Simulation summary

MS-B86bl predicts that a sheet of Hf3TiTe8 (space group R-3m) (1 layer) (remark: doubtful: it includes the strain energy of another functional's geometry) has a heat of formation of -0.82 eV per atom.
r²SCAN predicts that Sc3CoZn2 (space group P4/mmm) has a net magnetization of 0.07 μB/atom.
r²SCAN+rVV10 predicts that a 2D sheet of Mn2NiO8 (space group P-3, #147) (1 layer) has an ionization energy of 8.14 eV.
GGA-PBEsol predicts that Y2CuTe (space group Cmcm, #63) has an average volume per atom of 24.5 Å³/atom.
GGA-PBEsol gives a (100) slab of Ti2NiZn5 (space group I4/mmm, #139) (3.8 Å film) a N(E) within ~0.2 eV of EF of 0.791 states/eV per atom and a max. atomic spin moment ms of 0.918 μB.
HSE gives a (100) slab of La3Pd (space group Pnma, #62) (10.8 Å film) a WF of 2.90 eV.
HSE predicts that Rb9BaCu2Sb4 (space group P1) (middle pair) (remark: doubtful: it includes the strain energy of another functional's geometry) has a pair interaction energy (negative = attractive) of -0.901 eV.
r²SCAN gives the V_O^× defect (site 1 of 2) in Ba2MnReO6 (space group I4/mmm, #139) (30-atom cell) (remark: doubtful) a N(E) within ~0.4 eV of EF of 0.342 states/eV per atom, a spin polarization around the Fermi energy of -46.19 %, a M_tot per cell of 8.604 μB and a max. atomic spin moment ms of 4.207 μB.
GGA-PBEsol gives CaLa2P (space group R-3m, #166) an elastic-constant Debye temperature TD of 173.7 K.
r²SCAN+SOC gives the (100) surface of CaPt3P (space group I4mm) (8.0 Å film) a surface formation energy of 1.23 J/m^2.
WC gives a (10-10) slab of Ti2Co3Ga (space group P-3m1, #164) (10.6 Å film) a N(E) within ~0.2 eV of EF of 0.834 states/eV per atom, a spin polarization around the Fermi energy of 7.86 % and a max. atomic spin moment ms of 0.769 μB.
r²SCAN gives the (101) surface of HfV2Ga4 (space group I4/mmm) (8.0 Å film) a surface formation energy of 1.61 J/m^2.
r²SCAN predicts that the Au_Si defect in Zn2SiO4-V (1 in 4) has a cell length a of 5.745 Å, a b-axis length of 11.97 Å, a lattice parameter c of 8.391 Å, a ⟨dNN⟩ (dopant site, 4-fold coordination) of 2.048 Å and a relative change in mean atomic volume of 4.282 %.
r²SCAN gives the V_N^× defect (next to 1 In, 4 Sc and 1 Y) in Y2Sc5InN8 (space group P4/mmm, #123) (32-atom cell) an average outward relaxation of the first-neighbor shell around the defect of 0.050 Å and a maximum displacement of a host atom from its unrelaxed position of 0.188 Å.
GGA-PBEsol predicts that a (100) slab of Sc3SiN (space group P4/mbm, #127) (9.1 Å film) has a WF of 2.44 eV.
HISS predicts that Sc4Pt2CuZn (space group R-3m, #166) has a N(E) within ~0.2 eV of EF of 0.419 states/eV per atom.
HSE12s predicts that a (010) slab of NaSnF2Br (space group P2_1/m, #11) (4.0 Å film) has a calculated lowest direct bandgap of 5.026 eV.
GGA-PBEsol gives Au substituting for Zn in Na2CaZn2O4 (space group C2/m) (1 in 6) a M_tot per cell of 1 μB and a max. atomic spin moment ms of 0.123 μB.
HSE gives the Mn_Zn defect in kesterite Cu2ZnGeS4 (space group I-4, #82) (1 in 5) a calculated max. energy gap near EF of 1.975 eV, a calculated highest occupied to lowest unoccupied eigenvalue gap of 1.975 eV, a M_tot per cell of 5 μB and a max. atomic spin moment ms of 4.419 μB. In experiments on undoped Cu2ZnGeS4 (I-4), the band gap is 2.07 eV (300 K, optical transmission).
MACE-MPA-0 (machine-learned potential) predicts that Zr3ScFeCo3 (space group C2/c, #15) has a heat of formation of -0.28 eV per atom.
rev-vdW-DF2 gives the V_Ni^× defect in MoNi3 (space group Pm-3n, #223) (32-atom cell) a calculated highest occupied to lowest unoccupied eigenvalue gap of 0.000 eV.
HSE gives a neutral Zn vacancy in SrCa2ZnN (space group P4/mmm) (30-atom cell) a N(E) within ~0.4 eV of EF of 0.539 states/eV per atom.
DD-RSH-CAM gives Cd substituting for Sc (site 2 of 2) in Y2Sc4InN7 (space group R-3m) (1 in 12) (remark: doubtful) a M_tot per cell of 0.500 μB and a max. atomic spin moment ms of 0.047 μB.
r²SCAN+rVV10 gives the Fe_Pt^× defect in Fe3Co2PtNi6 (space group Pmm2, #25) (48-atom cell) a N(E) within ~0.4 eV of EF of 0.551 states/eV per atom, a spin polarization around the Fermi energy of -50.57 %, a M_tot per cell of 71.63 μB and a max. atomic spin moment ms of 3.196 μB.